| Crystal | Space group | System | Functional | Remark | Result | lab value |
|---|---|---|---|---|---|---|
| trigonal Sr₃Sc₂ZrO₉ | No. 164 | - | vdW-DF-cx | - | calculated E_g 0.00 eV | - |
| hcp Ta | - | - | rMS-RPBEl | - | cell volume per atom 18.3 Å³ per atom | Ta (P-421m): volume 18.44 Å³/atom (295 K, diffraction) |
| tetragonal CsHI₂ | No. 140 | -1% uniaxial strain parallel to [100] | PBEsol | - | calculated E_g 3.75 eV | - |
| tetragonal VNi₂Zn₃ | No. 123 | - | PBEsol | - | single-crystal elastic constant C33 185.6 GPa; single-crystal elastic constant C44 127.4 GPa; Hill-averaged Poisson ratio 0.337; speed of sound (longitudinal, polycrystalline) 5.456 km s⁻¹; shear sound speed (polycrystalline) 2.706 km s⁻¹; Debye characteristic temperature from elastic data 394.6 K | - |
| orthorhombic V₃CP | No. 63 | - | r2SCAN-L | - | density of states within about 0.2 eV of the Fermi energy 0.741 states/eV per atom | - |
| orthorhombic ordered Ga₀.₄Al₀.₆N | No. 44 | [001], [100] shear strain component = +4.5% | mBJ | - | hole conductivity effective mass (directional harmonic mean) 0.713 mₑ | - |
| orthorhombic TiNbCo₅Ni | No. 25 | using the TiNbCo₅Al cell parameters | r2SCAN | doubtful: the cells may be in different spin or electronic states, so their differences needn't come from the stated change | density of states within about 0.2 eV of the Fermi energy 0.449 states/eV per atom | - |
| hexagonal RhCo₅ | No. 189 | - | PBEsol | - | lowest optical phonon frequency at Γ (imaginary shown as negative) 157.8 1/cm | - |